kesterite-type Cu2NiSnS4 | PBEsol+SOC | maximum local spin moment: 0.683 Bohr magnetons | largest magnitude of the atomic orbital moment μL: 0.100 Bohr magnetons
wolframite NiWO4, (100) biaxial strain, ε∥ = +3%, ε⊥ = 0 | vdW-DF2 (remark: not the ground state) | maximum local spin moment: 1.589 Bohr magnetons | total energy per atom referenced to zero strain: 20.05 meV/atom | mean in-plane stress (negative in compression): 9.014 GPa [measured: unstrained NiWO4 (P2/c): ordered moment = 2.25 μB (single crystal, for Ni, single-crystal neutron diffraction)]
Ba1 O6 P1 Rh1 (P312, no. 149) | mBJ | maximum local spin moment: 1.080 Bohr magnetons
Ag3 Ni2 (R-3m, no. 166) | HSE (remark: doubtful) | maximum local spin moment: 1.177 Bohr magnetons
2H-VTe2 | HSE03 | maximum local spin moment: 1.468 Bohr magnetons
F6 Li1 Ru1 (P312, no. 149), -1.2% equibiaxial strain in (0001) | MS2 | maximum local spin moment: 2.124 Bohr magnetons
Mo2 S1 Se7 V2 (P3m1, no. 156) | HSE | maximum local spin moment: 1.239 Bohr magnetons
Cs2NaFeCl6 double perovskite, under +2.25% shear between [001] and [110] | PBEsol+U | maximum local spin moment: 4.148 Bohr magnetons [measured: unstrained Cs2NaFeCl6 (Fm-3m): ordered moment = 3.4 μB (for Fe, 1.5 K, neutron powder diffraction)]
ilmenite-type ZnMnO3 | r2SCAN+rVV10 | maximum local spin moment: 2.644 Bohr magnetons
BiFeB2O6 (R-3), on the lattice of YFeB2O6 | r²SCAN | maximum local spin moment: 4.096 Bohr magnetons
Cr1 Cu2 Ga1 O4 (C2/m, no. 12) | AM05 | maximum local spin moment: 2.623 Bohr magnetons
Eu1 H1 O1 (R-3m, no. 166), -4.5% equibiaxial strain in (0001) | r2SCANh | maximum local spin moment: 5.995 Bohr magnetons | total energy per atom referenced to zero strain: 47.16 meV/atom | mean in-plane stress (negative in compression): -13.29 GPa
Ba3VSe5 (I4/mcm) | EV93 | maximum local spin moment: 1.072 Bohr magnetons
Ca1 F6 In1 V1 (P312, no. 149), -0.75% [0001] uniaxial strain | HSE | maximum local spin moment: 1.662 Bohr magnetons | total energy per atom referenced to zero strain: 0.067 meV/atom | longitudinal stress in uniaxial tension (+) or compression (−): -0.157 GPa
Cs2NiBr5 (I4mm) | PBE0 | maximum local spin moment: 1.014 Bohr magnetons
F6 Fe1 Li1 (R-3, no. 148), under +5.4% shear between [0001] and [11-20] | MS-PBEl | maximum local spin moment: 2.307 Bohr magnetons
Br1 Cl5 Fr2 Mn2 (Amm2, no. 38), +2.4% [100] uniaxial strain | MVS (remark: not the ground state) | maximum local spin moment: 4.547 Bohr magnetons
Bi1 Mn2 O6 Y1 (R3, no. 146) | r2SCAN+rVV10 | maximum local spin moment: 3.820 Bohr magnetons
Fe1 Pd3 Zn2 (P4/mmm, no. 123), fixed Pd3FeCu2 cell | HSEsol | maximum local spin moment: 3.542 Bohr magnetons
EuC2 (I4/mmm) | HSE12 | maximum local spin moment: 6.896 Bohr magnetons
S4 Se2 V2 Zr1 (P-3m1, no. 164) | HISS | maximum local spin moment: 1.757 Bohr magnetons
Ag1 Ga1 Mn2 Se4 (I-42m, no. 121), fixed AgCd2GaSe4 cell | PBE0 | maximum local spin moment: 4.622 Bohr magnetons
Cu1 O3 Se1 (P-1, no. 2) | r2SCAN+D3(BJ) (remark: not the ground state) | maximum local spin moment: 0.668 Bohr magnetons [measured: Cu1 O3 Se1 (P21/c): ordered moment = 0.73 μB (for Cu, the larger of two copper sites' moments, at 1.5 K, by neutron diffraction, on a powder and a single crystal)]
Hg2 Mn1 S2 Se2 Zn1 (P1, no. 1) | LDA | maximum local spin moment: 4.554 Bohr magnetons
Cu1 Ni7 (Fm-3m, no. 225), fixed Pd7Cu cell | PBEsol+SOC | maximum local spin moment: 0.755 Bohr magnetons | largest magnitude of the atomic orbital moment μL: 0.092 Bohr magnetons
Al2 F6 Mo1 Na1 (Fm-3m, no. 225), fixed NaMoTl2F6 cell | HISS | maximum local spin moment: 2.013 Bohr magnetons
Fe1 Nb1 O4 (F222, no. 22) | r²SCAN | maximum local spin moment: 3.946 Bohr magnetons
O6 Pb1 Ru1 Te1 (P312, no. 149), at 5 gigapascals | LAK | maximum local spin moment: 1.536 Bohr magnetons
Mg1 Ni1 O2 (Pmmm, no. 47) | r2SCAN+SOC | maximum local spin moment: 1.543 Bohr magnetons | largest magnitude of the atomic orbital moment μL: 0.077 Bohr magnetons
monoclinic wolframite-type CuWO4 (P2/c) | GGA-PBEsol (remark: not the ground state) | maximum local spin moment: 0.618 Bohr magnetons [measured: CuWO4 (P-1): ordered moment = 0.67 μB (for Cu)]
O5 Pr2 S2 Zr2 (I4/mmm, no. 139) | HSE | maximum local spin moment: 1.942 Bohr magnetons
Ni1 O3 Sn1 (R-3, no. 148), -1.5% [11-20] uniaxial strain | GGA-PBEsol | maximum local spin moment: 1.567 Bohr magnetons | total energy per atom referenced to zero strain: 1.562 meV/atom | longitudinal stress in uniaxial tension (+) or compression (−): -2.992 GPa